{"compound": "VCoSr2O6", "space_group": "Fm-3m", "method": "PBEsol", "atomic volume [Å³/atom]": 11}
{"compound": "TiHf3Se5Te3", "space_group": "P3m1", "system": "ε_[1-100] = +0.8%, uniaxial", "method": "r²SCAN+D3(BJ)", "atomic volume [Å³/atom]": 26}
{"compound": "rutile GeO2", "method": "PBEsol", "atomic volume [Å³/atom]": 9, "lab value": "volume = 9.23 Å³/atom (diffraction)"}
{"compound": "Zn2CuBa", "space_group": "Cmcm", "method": "AM05", "atomic volume [Å³/atom]": 22}
{"compound": "RuCaN3", "space_group": "Cmcm", "method": "r2SCAN", "atomic volume [Å³/atom]": 14}
{"compound": "InTiCl6", "space_group": "R-3", "method": "SevenNet-l3i5 (machine-learned potential)", "atomic volume [Å³/atom]": 25}
{"compound": "In8Zn", "space_group": "I4/mmm", "system": "at a pressure of 2 GPa", "method": "PET-OMat-S (machine-learned potential)", "atomic volume [Å³/atom]": 25}
{"compound": "Al6Pt2CoRu", "space_group": "P3m1", "method": "HSE12", "atomic volume [Å³/atom]": 15}
{"compound": "Mg7HgS6Se2", "space_group": "P3m1", "method": "r²SCAN-L", "atomic volume [Å³/atom]": 24}
{"compound": "ZrHfS4", "space_group": "P-3m1", "method": "PET-OMat-S+D3(BJ) (machine-learned potential)", "atomic volume [Å³/atom]": 22}
{"compound": "MgZnSn2P4O16", "space_group": "C2/m", "method": "MACE-MPA-0 (machine-learned potential)", "atomic volume [Å³/atom]": 12}
{"compound": "alpha-As", "system": "(0001) in-plane biaxial strain of -2.4%", "method": "r²SCAN+D3(BJ)", "atomic volume [Å³/atom]": 22, "lab value": "unstrained As (R-3m): volume = 21.30 Å³/atom (4 K, diffraction)"}